1. SiTe<sub>2</sub> [Ibam, no. 72], +0.75% biaxial strain in the (001) plane: r2SCAN+D3(BJ) softest optical mode frequency at q = 0 (negative if unstable) 42.13 1/cm
2. BiSbS<sub>2</sub>F<sub>2</sub> [Pmn2<sub>1</sub>, no. 31]: r2SCAN+D3(BJ)-ATM+SOC harmonic average of the effective mass of holes over crystal directions 0.764 m₀
3. InGa<sub>2</sub>AlSb<sub>4</sub> [Amm2, no. 38], -2% biaxial strain in the (100) plane: DFT-r2SCAN strain energy 8.422 meV atom⁻¹, average in-plane stress (σ<sub>xx</sub> + σ<sub>yy</sub>)/2 (tensile > 0) -2.239 GPa
4. NiSn [P6<sub>3</sub>/mmc, no. 194]: DFT-PBEsol V/N 16.8 Å^3/atom [experimental value: volume = 18.18 Å³/atom (diffraction)]